Computed values

We ran HSE06 on a 2D sheet of Sb2SeTe2 [R-3m] (layer number N = 1) and found that its calculated smallest direct gap is 1.174 eV. Experimentally, bulk Sb2SeTe2 (alloy, R-3m) has a band gap of 0.24 eV (300 K, infrared transmission).